Mg₄TeSe₃ (space group P4̄3m, cubic); PBEsol+D3; second-order elastic constant C44 20.25 GPa; ν_VRH 0.367; polycrystalline longitudinal elastic wave velocity vl 4.427 km s⁻¹; transverse elastic wave velocity in the polycrystal 2.027 km s⁻¹; Debye temperature from elastic wave velocities 225.1 K
Al₂O₃ (space group C2/m, monoclinic), on the lattice of Ga2O3; DFT-LDA; calculated bandgap energy 3.3 eV [experiment: unstrained Al2O3 (θ, C2/m): band gap 7.4 eV]
LaAlO₃ (space group I4/mcm, tetragonal); GGA-PBE (remark: without LO-TO splitting); highest phonon wavenumber at q = 0 (without LO–TO splitting) 730 1/cm
L12-ordered Fe₃Pt, +2% biaxial strain in the (001) plane; GGA-PBE; D(E) averaged from about 0.2 eV below to about 0.2 eV above EF 1.040 states/eV per atom; average electron speed at the Fermi level 2.892 10⁵ m/s; spin polarization around the Fermi energy -65.73 %; maximum local spin moment 2.726 μ_B; E_strained − E_unstrained 0.532 meV atom⁻¹; average in-plane stress (σxx + σyy)/2 (tensile > 0) 0.200 GPa [experiment: unstrained Fe3Pt (Pm-3m): ordered moment 2.7 μB (for Fe)]
SnGe2Se3 (space group C2/m), +2.25% biaxial strain in the (010) plane; DFT-LDA; E_strained − E_unstrained 9.123 meV atom⁻¹; average in-plane stress (σxx + σyy)/2 (tensile > 0) 2.741 GPa
MoWS₂Se₂ (space group P3m1, trigonal); optB86b-vdW; calculated smallest direct gap 1.455 eV [experiment: MoWS2Se2 (alloy, P63/mmc): optical gap 1.74 eV (nanostructure, UV-Vis absorbance)]
CdLiBi (space group P4/nmm, tetragonal); rev-vdW-DF2 (remark: without LO-TO splitting); highest phonon wavenumber at q = 0 (without LO–TO splitting) 304 1/cm
Ti₇V (space group P6̄m2, hexagonal); GGA-PBE; D(E) averaged from about 0.2 eV below to about 0.2 eV above EF 1.331 states/eV per atom